When WSe3 in P4/ncc is calculated with PET-MAD-S 1.6+D3(BJ) (machine-learned potential) (remark: doubtful: it relaxed to a cell whose proportions differ from the given one's by over 8%), the volume is 27 Å^3/atom.
In the lab, InP (F-43m) shows a bulk modulus of 71.1 GPa. When zinc-blende InP in F-43m is calculated with DFT (PBE), the bulk modulus B0 is 60 GPa.
When Sn3HfO8 in C2/m is calculated with DFT (PBEsol), the harmonic average of the effective mass of holes over crystal directions is 1.540 m_e.
We ran PBE+D3(BJ) on ordered Ge0.5Si0.5C in R3m and found that its volume is 15 Å^3/atom.
We ran SevenNet-0 (machine-learned potential) on Ni2Pt3Mn3 in P4mm (remark: not the ground state) and found that its Hill shear modulus is 36.74 GPa, its VRH-averaged elastic modulus E is 104.4 GPa, its C11 is 315.4 GPa, its C12 is 189.5 GPa, its C13 is 215.2 GPa and its C33 is 210.6 GPa.
We ran DFT (LDA) on a nanosheet of WRe3S4Se4 and found that its average nearest-neighbor distance is 2.425 Å, its out-of-plane distance between the outermost atoms is 3.410 Å, its a-axis lattice constant is 6.274 Å and its average of the 6 shortest interatomic distances from the Re site is 2.454 Å.
We ran DFT (PBEsol) on Li3AsO4 in Pmn2_1 and found that its volume is 11 Å^3/atom.
We ran LAK on NiCoGeSi in P4mm and found that its average electron speed at the Fermi level is 3.674 10⁵ m/s.
We ran PBEsol+D3 on Ga4N2PAs in I-42m (+3% biaxial strain in the (110) plane) and found that its calculated bandgap is 0.0 eV.
When ordered Ga0.5Al0.5Ni in Fm-3m is calculated with DFT (LDA), the lowest optical phonon frequency at Γ (imaginary shown as negative) is 168.6 cm⁻¹.
We ran DFT (PBEsol) on In2GaAlP4 in I-4 (+1% biaxial strain in the (100) plane) and found that its electron effective mass m* is 0.11 m_e.
When TiHfN2O in Cm is calculated with DFT (PBE), the harmonic average of the effective mass of holes over crystal directions is 0.818 m_e.
We ran DFT (PBE) on FeDyB3C in Pbam and found that its volume is 9 Å^3/atom.
Experiment gives ThO2 (Fm-3m) a volume of 14.57 Å³/atom (diffraction). When PbCl2-type ThO2 is calculated with DFT (r2SCAN), the volume is 14 Å^3/atom.
In experiments on TiSrO3 (Pm-3m), the band gap is 3.2 eV (bulk). When tausonite (TiSrO3) is calculated with hybrid DFT (HSE06), the calculated bandgap is 3.3 eV.
When ordered Cd0.5Zn0.5S0.75Te0.25 in P3m1 is calculated with hybrid DFT (HSE06), the calculated smallest valence-to-conduction band gap at the same k-point is 0.362 eV.